Calculated properties

PBE0@PBE predicts that a (11-20)-oriented surface of trigonal Al4PAs2Sb (P3m1, no. 156) (10.2 Å film) has a theoretical smallest direct gap of 2.522 eV.
GGA-PBE predicts that a (11-20) surface slab of In2GaAs3 (indium gallium arsenide) (about 11 Å thick ({110} on the underlying cubic axes), with N for the outermost As) has a theoretical smallest direct gap of 0.162 eV.
HSE06+D3(BJ)-ATM gives trigonal In6P3SbAs2 (P31m, no. 157) a theoretical smallest direct gap of 0.622 eV.
Experimentally, bulk GaN (wurtzite, P63mc) has a band gap of 3.39 eV (298 K). vdW-DF2 predicts that a (10-10)-oriented surface of wurtzite gallium nitride (11.0 Å film) has a theoretical smallest direct gap of 1.637 eV.
rSCAN gives rhombohedral Al2PAs (R3m, no. 160) a theoretical smallest direct gap of 2.606 eV.
HSE06@PBE predicts that a (0 1 0)-oriented surface of orthorhombic In3P2As (Imm2, no. 44) (12.6 Å film) has a theoretical smallest direct gap of 1.348 eV.
GGA-PBE gives the (11-20) surface of Sr2F3Cl (R3m) (4.2 Å film) a theoretical smallest direct gap of 5.075 eV.
As measured, bulk NaTaO3 (orthorhombic perovskite, Pnma) has a band gap of 4.0 eV. MS2 gives the (100) surface of NaTaO3 (Cmcm) (7.2 Å film) a theoretical smallest direct gap of 4.194 eV.
In experiments on bulk GeO2 (hexagonal, quartz type, P3121), the band gap is 6.6 eV. GGA-PBEsol gives a (0001)-oriented surface of α-quartz germania (P3_121, no. 152) (17.1 Å film) a theoretical smallest direct gap of 3.346 eV.
HSE06@PBE gives a (11-20) film of GaP (about 8 Å thick, with N for the outermost P) a theoretical smallest direct gap of 1.808 eV.
r²SCAN predicts that the (100) surface of Ga2NAs (Pmn21) (3.6 Å film) has a theoretical smallest direct gap of 2.562 eV.
In experiments on InTe (P63/mmc), the band gap is 2.1 eV (film, 1 layer, scanning tunnelling spectroscopy). r²SCAN+D3(BJ) gives a sheet of InTe (R3m) (2 layers) a theoretical smallest direct gap of 1.509 eV.
In experiments on CdTe (P63mc), the band gap is 1.47 eV (film, UV-Vis absorption). PBE+D3(BJ) gives a (10-10)-oriented surface of hexagonal cadmium telluride (4.0 Å film) a theoretical smallest direct gap of 1.778 eV.
optB88-vdW gives a (11-20)-oriented surface of rhombohedral PbSnSSe (R3m, no. 160) (4.3 Å film) a theoretical smallest direct gap of 1.479 eV.
In experiments on bulk Ag2O (Pn-3m), the band gap is 1.2 eV (approximate value). PBE+D3(BJ) predicts that the (111) surface of cubic Ag2O (Pn-3m) (5.4 Å film) has a theoretical smallest direct gap of 0.729 eV.
GGA-PBE predicts that a (11-20)-oriented surface of rhombohedral InBP2 (R3m, no. 160) (5.4 Å film) (remark: doubtful: the gap is so narrow that the bands may be crossed or inverted) has a theoretical smallest direct gap of 0.316 eV.
As measured, bulk Si (diamond, Fd-3m) has a smallest direct gap of 3.4 eV (approximate). GGA-PBE gives a (0001)-oriented surface of hexagonal diamond silicon (6.3 Å film, hydrogen-capped) a theoretical smallest direct gap of 1.688 eV.
When AlGa3N4 (alloy, P63mc) is measured, the band gap is 3.95 eV (film, 106 nm, 300 K, spectroscopic ellipsometry). GGA-PBE gives monoclinic AlGa3N4 (aluminum gallium nitride) (Cm, no. 8) a theoretical smallest direct gap of 2.235 eV.
HSE gives an ultrathin sheet of monoclinic Bi2Sb2SeTe5 (Pm, no. 6) (2 layers) a theoretical smallest direct gap of 0.746 eV.
In experiments on Cs2SnCl6 (Fm-3m), the optical gap is 4.89 eV (powder, diffuse reflectance). HSE06@PBE gives vacancy-ordered double perovskite cesium tin(IV) chloride a theoretical smallest direct gap of 4.028 eV.
HSE predicts that the (100) surface of Mg5S4Te (I-4m2) (6.2 Å film) has a theoretical smallest direct gap of 2.689 eV.
HSE06@PBE gives a (1 0 0)-oriented surface of orthorhombic Ga2Al3P2As3 (Imm2, no. 44) (8.0 Å film) a theoretical smallest direct gap of 1.883 eV.
GGA-PBE predicts that a (1 0 0)-oriented surface of tetragonal CaSrO4 (calcium strontium oxide) (I422, no. 97) (12.1 Å film) has a theoretical smallest direct gap of 2.396 eV.
GGA-PBE predicts that monoclinic MgCd4STe4 (Cm, no. 8) has a theoretical smallest direct gap of 0.806 eV.